Mg₃CdS₄ (P4̄m2, #115) was studied in HSE, where its lowest optical phonon at the zone centre (negative if imaginary) equals 64.76 cm⁻¹. Ta₂Ru (Fmmm, #69) was studied in OFR2, where its volume equals 16.3 Å³/atom. Within r²SCAN, LaMnSi₃ (Fmm2, #42) is found to have a density of states within about 0.4 eV of the Fermi level of 0.635 states/eV per atom. Pt₂MgGa (P4/mmm, #123) (in the Pt₂AgGa lattice) was studied in AM05 (remark: doubtful), where its mean Fermi velocity equals 8.589 10⁵ m/s. Heusler MnRh₂Ge (Fm3̄m, #225) was studied in SevenNet-0 (machine-learned potential) (remark: without LO-TO splitting), where its top optical phonon equals 215 cm-1. Within r2SCAN+SOC, B₅N₂PAs₂ (Cm, #8) is found to have a hole mass (harmonic mean over directions) of 0.292 m_e. 2H-tungsten diselenide (P6₃/mmc, #194) (+6.75% shear deformation between [11̄00] and [112̄0]) was studied in r2SCAN+D3(BJ) (remark: without LO-TO splitting), where its top optical phonon equals 311 cm-1. Experiment gives unstrained WSe2 (P63/mmc) a highest zone-centre phonon of 310 cm⁻¹ (resonant Raman scattering). Pb2SnS2Te (P3m1) was studied in GGA-PBEsol (remark: doubtful: the gap is so narrow that the bands may be inverted), where its hole mass (harmonic mean over directions) equals 0.177 m_e. Within PET-MAD-S 1.6 (machine-learned potential), LaPdSi (P6̄m2, #187) (uniaxial strain ∥ [11̄00]: +2.4%) (remark: without LO-TO splitting) is found to have a top optical phonon of 270 cm-1. Within GGA-PBEsol, BaCuGe (P6₃/mmc, #194) is found to have a resistivity times mean free path, ρλ (in the basal plane) of 10.97 10⁻¹⁶ Ω m², a resistivity times mean free path, ρλ (along c) of 33.59 10⁻¹⁶ Ω m², a Poisson's ratio (Hill average) of 0.327, a longitudinal speed of sound in a polycrystal of 3.627 km/s, a transverse speed of sound in a polycrystal of 1.838 km/s and an elastic Debye temperature of 209.7 K. BaCaN₄ (C2, #5) (-3% (001) biaxial strain) was studied in r2SCAN+D3(BJ), where its density of states within about 0.2 eV of the Fermi level equals 0.455 states/eV per atom. Within r²SCAN, zinc-blende GaN (F-43m) (-1.2% biaxial strain in the (110) plane) is found to have a static permittivity of 9.7. When unstrained GaN (zincblende, F-43m) is measured, the static permittivity is 9.3.